15R-zinc sulfide | MACE-MPA-0+D3(BJ) (machine-learned potential) | average volume per atom 19.5 Å³ per atom [measured: volume = 19.85 Å³/atom (15-layer polytype, diffraction)]
silicon (Ia$\bar{3}$, No. 206) | r2SCAN meta-GGA | average volume per atom 18.3 Å³ per atom [measured: volume = 18.26 Å³/atom (diffraction)]
tetragonal perovskite SrTaNO$_2$ | DFT (PBEsol) | average volume per atom 12.8 Å³ per atom
Mg3ZnSO3 (Amm2) | SevenNet-0 (machine-learned potential) | average volume per atom 11.5 Å³ per atom